[PBE] divanadium hydride [#12]: cell volume per atom = 9.6 Å³ per atom
[SevenNet-l3i5+D3(BJ) (machine-learned potential)] scandium aluminate [#8]: cell volume per atom = 11.0 Å³ per atom; vs lab value: ScAlO3 (Pnma): volume 9.30 Å³/atom (diffraction)
[SevenNet-0 (machine-learned potential)] AuCuNa4P2 [#12]: cell volume per atom = 20.9 Å³ per atom
[SevenNet-l3i5 (machine-learned potential)] VMn2 [P63/mmc]: cell volume per atom = 11.6 Å³ per atom
[PET-OMat-S (machine-learned potential)] ISe8Ta2 [#97]: cell volume per atom = 28.4 Å³ per atom
[r2SCAN] LaOS [#64]: cell volume per atom = 19.5 Å³ per atom; vs lab value: volume 19.43 Å³/atom (diffraction)
[PBEsol] LiAgTa2O6 [R32], +1.5% biaxial strain in the (0001) plane: cell volume per atom = 11.6 Å³ per atom
[PET-OMAD-S (machine-learned potential)] δ-AlHO2 [#31]: cell volume per atom = 7.0 Å³ per atom; vs lab value: volume 7.05 Å³/atom (diffraction)
[PET-MAD-S 1.6 (machine-learned potential)] WMoO6 [P21], -0.75% uniaxial strain along [010]: cell volume per atom = 13.7 Å³ per atom
[PET-OMat-S (machine-learned potential)] ordered Al0.5In0.5 [#123], under uniaxial strain of +3% in the [001] direction (remark: doubtful: it relaxed to a cell whose proportions differ from the given one's by over 8%): cell volume per atom = 22.3 Å³ per atom
[PET-OMat-S (machine-learned potential)] BaNiSTe [#25], pressurized to 4 GPa: cell volume per atom = 24.4 Å³ per atom
[PET-MAD-S 1.6 (machine-learned potential)] wurtzite boron phosphide: cell volume per atom = 11.7 Å³ per atom; vs lab value: BP (F-43m): volume 11.68 Å³/atom (diffraction)
[PBE+D3(BJ)] B5GaN5P [#156]: cell volume per atom = 10.0 Å³ per atom
[PBEsol] NbMoN2 [Pmm2], -1.2% biaxial strain in the (001) plane: cell volume per atom = 10.0 Å³ per atom
[MACE-MPA-0 (machine-learned potential)] InGa2As2Sb [P3m1], +1.5% biaxial strain in the (0001) plane: cell volume per atom = 28.5 Å³ per atom
[SevenNet-0 (machine-learned potential)] Cu5Ta3 [#187]: cell volume per atom = 14.6 Å³ per atom
[PBE+D3(BJ)] NbNiS4 [#187], +2.4% biaxial strain parallel to (0001): cell volume per atom = 18.4 Å³ per atom
[PET-MAD-S 1.6 (machine-learned potential)] N5Ti3V2 [#71], under uniaxial strain of -0.5% in the [100] direction: cell volume per atom = 9.2 Å³ per atom
[r2SCAN] CN4Nb4Ti [#160]: cell volume per atom = 10.6 Å³ per atom
[r2SCAN] SiO2 [C2/c]: cell volume per atom = 14.4 Å³ per atom; vs lab value: SiO2 (P3221): volume 13.03 Å³/atom (diffraction)
[LDA] platinum, +1.2% biaxial strain parallel to (111): cell volume per atom = 15.0 Å³ per atom; vs lab value: unstrained Pt (Fm-3m): volume 15.08 Å³/atom (diffraction)
[MACE-MPA-0 (machine-learned potential)] O3RuTi [#161]: cell volume per atom = 10.4 Å³ per atom
[Stillinger-Weber (force field)] CdHgZnS3 [P3m1]: cell volume per atom = 23.1 Å³ per atom
[PBE] HgNSbTi [#156], pressurized to 6 GPa: cell volume per atom = 21.3 Å³ per atom